[r²SCAN] WFe2Ba3O9 [P6_3mc]: calculated density = 6.94 g/cc, energy relative to the most stable decomposition products = -2 meV/atom, cohesive energy per atom = 5.86 eV atom⁻¹
[r²SCAN] N-Nb2O5 [C2/m], (20-1) surface: γ_surf = 0.7 J m-2
[r2SCAN+rVV10] LiGe2Te3 [Pnma], (101) surface: γ_surf = 0.3 J m-2
[r²SCAN] Cr2HoGe2C [P4/mmm]: mean atomic volume = 15 Å3/atom
[r²SCAN] Al2Os2GdB [P4/mmm]: mean atomic volume = 16 Å3/atom
[r2SCAN+rVV10] Sc3As2Se [Immm]: calculated band gap Eg = 0.0 eV
[r²SCAN] HfGeO4 [I41/a]: mean atomic volume = 10 Å3/atom; vs observed: volume 10.34 Å³/atom (diffraction)
[r²SCAN] Ga2Co5Tc [I4/mmm]: calculated density = 9.25 g/cc, energy relative to the most stable decomposition products = 98 meV/atom, cohesive energy per atom = 4.47 eV atom⁻¹, electronic density of states at the Fermi level N(EF) = 0.51 per eV per atom
[r2SCAN+rVV10] Ga2SiTe [I-42d], Cl in an interstitial position (Cl_i): excess volume of the cell with one added Cl atom over the pristine cell = 29.7 Å^3, Cl-induced change in net cell magnetic moment (one atom added) = 0.00 Bohr magnetons
[r²SCAN] Hf7N8 [P-1]: bulk modulus = 250 GPa
[r2SCAN+U] LaYTi2O6 [Pmc21]: calculated band gap Eg = 1.2 eV
[r²SCAN] (221)-oriented perovskite-type Rh3LuB surface: work function Φ = 4.3 eV
[r²SCAN] ScCo2GeC [Cmcm]: calculated density = 6.59 g/cc, energy relative to the most stable decomposition products = 20 meV/atom, cohesive energy per atom = 5.39 eV atom⁻¹, electronic density of states at the Fermi level N(EF) = 0.32 per eV per atom
[r²SCAN] NbHf2Ge2 [P4/mbm]: shear modulus G = 101 GPa, modulus of elasticity in tension = 250 GPa
[r²SCAN] (010)-oriented La4SiO2 surface [Cmcm]: γ_surf = 0.6 J m-2
[r2SCAN+rVV10] RbYTe2 [P63/mmc]: calculated density = 4.85 g/cc, energy relative to the most stable decomposition products = -137 meV/atom, cohesive energy per atom = 4.20 eV atom⁻¹
[optB86b-vdW] Ba4Cu [R-3m]: calculated density = 4.14 g/cc, energy relative to the most stable decomposition products = 17 meV/atom, electronic density of states at the Fermi level N(EF) = 1.29 per eV per atom
[r2SCAN+rVV10] (010)-oriented GaCdCuS3 surface [Cm]: electron affinity Eea calculated with a semilocal XC functional = 4.35 eV, semilocal IP = 5.02 eV
[r2SCAN+rVV10] Zn3Al2Te6 [R3], (02-21) surface: γ_surf = 0.5 J m-2
[derived from HSE06, and from the study of doping limits (r2SCAN, against HSE06's band edges)] beta-NaFeO2-type cadmium germanium nitride: energy difference between the n-type and p-type doping limits = 1.95 eV
[HSE] RbIn3S5 [P2/m]: calculated minimum direct band gap = 2.11 eV
[HSE] Al2SeO6 [Pnnm]: calculated minimum direct band gap = 5.08 eV, calculated energy gap including spin-orbit interaction = 5.09 eV, calculated density = 4.51 g/cc, energy relative to the most stable decomposition products = 53 meV/atom
[r²SCAN] CoFe14Mn [Cmmm]: net magnetic moment μ = 2.7 μ_B/atom
[GGA-PBEsol] Ti7Nb8C16Bi [P-1]: shear modulus G = 187 GPa, modulus of elasticity in tension = 456 GPa
[r2SCAN+rVV10] Ti3Sn2O10 [P-421m]: mean atomic volume = 11 Å3/atom
[r²SCAN] NdAu2Al2 [P4/nmm]: shear modulus G = 44 GPa, modulus of elasticity in tension = 116 GPa
[r2SCAN+rVV10] Cr2VC2 [Cmcm]: mean atomic volume = 10 Å3/atom; vs observed: volume 9.27 Å³/atom (diffraction)
[HSE] HgMg4S5 [I-4]: mean atomic volume = 23 Å3/atom
[G0W0 with spin-orbit coupling] Ba4P2O [Cmce]: calculated band gap Eg = 1.9 eV
[r²SCAN] Hf6C5O [C2/m] (remark: 100% if the elements aren't told apart): area fraction of the dominant facet family in the Wulff shape = 67 %
[r2SCAN+rVV10] (110)-oriented MoHf surface [Pm-3m]: work function Φ = 4.6 eV
[r2SCANh] Nb8Sn7CaO28 [C2]: calculated band gap Eg = 2.8 eV